Simulation summary

CdSnSe2 in P4/mmm, tetragonal by HSE06 → E_form -0.48 eV atom⁻¹
Na2LiTaS4 in P-42m by r2SCAN → softest optical mode frequency at q = 0 (negative if unstable) 42.99 1/cm, ε_∞ (isotropic average) 2.417, orientationally averaged refractive index in the long-wavelength limit 1.555, n_e − n_o 0.079
HfZrGe2As2 in P4mm, tetragonal by OFR2 → density of states within about 0.2 eV of the Fermi energy 0.337 states/eV per atom
MnSi4 in I4/mmm, tetragonal by HSE12 (remark: doubtful) → atomic volume 14.8 Å³ per atom
CuIn2AsSe2 in I-4m2, tetragonal by PBEsol → atomic volume 25.5 Å³ per atom
CuHg2AlSeS3 in Cm by HSE06 → atomic volume 23.0 Å³ per atom
TlAlS2 in I-4m2, on the lattice of KAlS2 by PBEsol → calculated E_gap 1.43 eV
W5TaAl2 in P-4m2 by r2SCAN → atomic volume 15.6 Å³ per atom
MgTiIrZn in F-43m, cubic by PBEsol → density of states within about 0.2 eV of the Fermi energy 0.766 states/eV per atom, avg. Fermi velocity v_F 3.126 10⁵ m/s, polycrystalline shear modulus in the Voigt-Reuss-Hill approximation 50.64 GPa, VRH Young's modulus 136.3 GPa, C11 179.8 GPa, C12 130.7 GPa
NaCdPS4 in I-4, tetragonal by DSH → calculated E_g^dir 5.444 eV
L21 TiCo2Al, under uniaxial strain of -1% in the [110] direction by r²SCAN+SOC → density of states within about 0.2 eV of the Fermi energy 0.297 states/eV per atom, largest single-site spin moment (m_max) 0.802 μ_B, maximum absolute site-resolved orbital moment m_orb 0.016 μ_B [lab value: unstrained TiCo2Al (Fm-3m): ordered moment 0.35 μB (for Co)]
SnSTe in P63mc, hexagonal, under uniaxial strain of -1% in the [1-100] direction by rVV10 → softest optical mode frequency at q = 0 (negative if unstable) 23.86 1/cm
TiMo2N in P4/nmm, tetragonal by HSE06 → calculated E_gap 0.00 eV
Sr2YScPt4Zn2 in C222 by PET-OMat-S (machine-learned potential) → E_form -0.87 eV atom⁻¹
Al2PtPd in P4/mmm, on the lattice of Mg2PtPd by HSE12s → density of states within about 0.2 eV of the Fermi energy 0.332 states/eV per atom, avg. Fermi velocity v_F 9.030 10⁵ m/s
LaYPt2 in Amm2, orthorhombic, (001) in-plane biaxial strain of +1.6% by r2SCAN → a 4.596 angstrom, b-axis length 3.941 angstrom, lattice constant c 10.62 angstrom, D_calc 10.67 g/cm^3, ⟨d_NN⟩ 2.927 angstrom, smallest first-neighbour distance of yttrium 2.960 angstrom